First-principles data

crystal; symmetry; system; functional; remark; result; measured
Sc₃CoZn₂; P4/mmm, #123; (1 1 0) face, 4.5 Å film; DFT (PBEsol); -; density of electronic states g(E) within roughly 0.2 eV on either side of the Fermi level 1.031 states/eV per atom; -
AuAlS₂; C2/m, #12; -; MACE-MPA-0 (machine-learned potential); -; compression modulus 82 GPa; -
TaWCo3; Cc; -; EAM (force field); doubtful: it relaxed to a cell whose proportions differ from the given one's by over 8%; compression modulus 236 GPa; -
Y₃Sn₇; Cmmm, #65; -; DFT (PBEsol); -; mean atomic volume 25.1 Å³/atom; -
In₂Ga₃As₃Sb₂; Cm, #8; -; vdW-DF2; doubtful: it includes the strain energy of another functional's geometry; formation energy -0.13 eV/atom; -
YbRu₂Ge₂; I4/mmm, #139; (1 0 0) face, 8.4 Å film; DFT-LDA; doubtful: it includes the strain energy of another functional's geometry; γ_surf 2.05 J m-2; -
Hf₄SiN₃; P6₃/mmc, #194; neutral Heᵢ, 64-atom cell; hybrid DFT (HSE06); -; density of electronic states g(E) within roughly 0.4 eV on either side of the Fermi level 0.288 states/eV per atom; -
Rb2PdF2Cl2; Pmm2; neutral F vacancy, 28-atom cell, from the pure elements; optPBE-vdW; doubtful: it includes the strain energy of another functional's geometry; formation energy E_f 4.12 eV; -
delta-uranic oxide; -; -; HISS; -; calculated band gap 4.03 eV; band gap 2.17 eV (experimental value quoted from Idriss)
NbCu2; P6/mmm; (11-20) surface, 4.2 Å film; optB86b-vdW; -; work function Φ 4.81 eV; -
HfGeO₄ (hafnium germanate); I4₁/a, #88; -; HSEsol; -; "calculated largest gap near E_F 6.275 eV; calculated energy gap between occupied and unoccupied states 6.275 eV"; -
WCrFeAl; F-43m, #216; Ga_Al, 1 in 8; DFT (PBEsol); -; "density of electronic states g(E) within roughly 0.4 eV on either side of the Fermi level 0.956 states/eV per atom; spin polarization near the Fermi level -41.95 %; total magnetic moment per cell 7.542 Bohr magnetons; largest local magnetic moment (spin contribution) 0.644 Bohr magnetons"; -